Task: estimate the MACE-MPA-0 (machine-learned potential) result for L12 Pt3Ga [Pm-3m] (uniaxially strained by +3% along [001]).
Answer: cell volume per atom 15.4 Å³ per atom
As measured, unstrained Pt3Ga (P4/mbm) has a volume of 14.76 Å³/atom (diffraction).

Q: What does DFT (PBEsol) give for GdNi2B2C [I4/mmm]?
A: The theoretical E_gap is 0.00 eV.

Q: What does PW91 give for rhombohedral InBPSb [R3m] (at p = 6 GPa)?
A: The theoretical E_gap is 0.34 eV.

Q: What does DFT (r2SCAN) give for trigonal RuIrNi [P3m1] (remark: doubtful)?
A: The magnetic moment per atom is 0.29 μB/atom.

Q: What does DFT (PBEsol) give for TeSe [C2]?
A: The cell volume per atom is 27.7 Å³ per atom.

Task: estimate the DFT (r2SCAN) result for rhombohedral MnFeBr6 [R3].
Answer: magnetic moment per atom 0.12 μB/atom

Q: What does MS2 give for monoclinic Mg2GeSnO6 [Cc]?
A: The reciprocal of the direction-averaged inverse hole effective mass is 4.572 m0.

Q: What does DFT (PBEsol) give for Pb2HfTaO6 [P4/mmm] (+1% biaxial strain in the (001) plane, other dimensions held)?
A: The mean NN distance is 2.201 Å, the shortest O nearest-neighbour distance is 1.986 Å and the longest O–neighbour distance in the first coordination sphere is 2.086 Å.

Task: estimate the DFT (PBEsol) result for rhombohedral ordered SnSe0.5Te0.5 [R-3m].
Answer: cell volume per atom 28.6 Å³ per atom

Task: estimate the rev-vdW-DF2 result for monoclinic Sn3CdO4 [C2/m] (+3.6% (001) biaxial strain).
Answer: theoretical E_gap 0.80 eV

Task: estimate the RPBE result for PbSi [P63mc] (remark: doubtful: it includes the strain energy of another functional's geometry).
Answer: ΔE (vs. I-4m2 phase) -165.9 meV atom⁻¹

Q: What does DFT (LDA) give for cubic VGe3 [Pm-3n] (ε = +2.4% along [111], all other strain components zero)?
A: The magnetic moment per atom is 0.41 μB/atom.

Task: estimate the rigid-ion Morse (force field) result for tetragonal Sr2ZrTiO6 [P4mm].
Answer: ΔE (vs. Pmm2 phase) 0.00 meV atom⁻¹

Task: estimate the DFT (LDA) result for orthorhombic TiF2Cl2 [Cmmm] (remark: doubtful).
Answer: reciprocal of the direction-averaged inverse hole effective mass 1.435 m0

Task: estimate the DFT (PBEsol) result for monoclinic PtPdNi2Si4 [Pm] (-0.8% (001) biaxial strain).
Answer: longest Ni–neighbour distance in the first coordination sphere 2.800 Å and (001) out-of-plane strain 0.797 %

Q: What does PBE+U give for orthorhombic Fe5AgF12 [Cmmm]?
A: The lattice parameter along the a axis is 6.929 Å, the cell length b is 6.949 Å and the c is 9.926 Å.